{"formula": "trigonal tantalum niobium nitride (TaNbN2)", "sg": "P-3m1, No. 164", "xc": "DFT (PBE)", "cell parameter a [Å]": 2.975, "cell parameter along the c axis [Å]": 11.21, "ρ [g/cc]": 11.67, "⟨d_NN⟩ [Å]": 2.212, "d_min(Nb–first shell) [Å]": 2.211, "maximum distance from Nb to its first-shell neighbors [Å]": 2.224}
{"formula": "rhombohedral HgZnSeTe", "sg": "R3m, No. 160", "xc": "DFT (PBE)", "remark": "without LO-TO splitting", "highest-frequency Γ mode without LO–TO splitting [1/cm]": 163}
{"formula": "trigonal indium gallium aluminum phosphide (InGaAlP3)", "sg": "P3m1, No. 156", "case": "+0.75% (11-20) biaxial strain", "xc": "PBE+D3(BJ)", "CBM effective mass [m0]": 0.20}
{"formula": "VN", "sg": "P4/nmm", "case": "at 2 GPa", "measured": "VN (NaCl type, Fm-3m) at ambient pressure: band gap 0 eV (a metal, no gap)", "xc": "LDA (VWN)", "calculated E_gap [eV]": 0.00}
{"formula": "tetragonal FeCo2Ni intermetallic", "sg": "P4/mmm, No. 123", "xc": "DFT (PBEsol)", "c-axis Drude plasma frequency [eV]": 6.338, "(ρλ)_avg over directions [10⁻¹⁶ Ω m²]": 6.635, "in-plane ρλ product [10⁻¹⁶ Ω m²]": 6.792, "bulk resistivity × MFP, c direction [10⁻¹⁶ Ω m²]": 6.341}
{"formula": "orthorhombic WMo3 intermetallic", "sg": "Pmma, No. 51", "xc": "EAM (force field)", "atomic volume [Å3/atom]": 15.8}
{"formula": "RuNiCuAl2", "sg": "I4mm", "case": "on the lattice of RuNiAgAl2", "xc": "DFT (PBE)", "⟨d_NN⟩ [Å]": 2.537, "⟨d⟩ from the Cu site to its 14 NNs [Å]": 2.831}
{"formula": "CuInSn", "sg": "I4mm", "xc": "PET-OMat-S (machine-learned potential)", "atomic volume [Å3/atom]": 21.3}
{"formula": "trigonal Zn2HgSeTe2", "sg": "P3m1, No. 156", "case": "-2.4% (0001) biaxial strain", "xc": "DFT (PBEsol)", "cell parameter a [Å]": 4.189, "cell parameter along the c axis [Å]": 10.78, "ρ [g/cc]": 6.749, "⟨d_NN⟩ [Å]": 2.559, "d_min(Te–first shell) [Å]": 2.596, "maximum distance from Te to its first-shell neighbors [Å]": 2.754}
{"formula": "hexagonal cadmium selenide (CdSe)", "sg": "P63/mmc, No. 194", "measured": "CdSe (P63mc): volume 28.05 Å³/atom (diffraction)", "xc": "DFT (PBEsol)", "atomic volume [Å3/atom]": 22.7}
{"formula": "orthorhombic titanium iridium niobium oxide (TiIr2NbO8)", "sg": "Cmmm, No. 65", "case": "at 4 gigapascals", "xc": "PET-OMAD-S (machine-learned potential)", "atomic volume [Å3/atom]": 10.7}
{"formula": "PbO", "case": "sheet, +1% uniaxial strain along a shortest lattice vector", "xc": "PBE+D3(BJ)", "valence band maximum below the vacuum level [eV]": 4.77}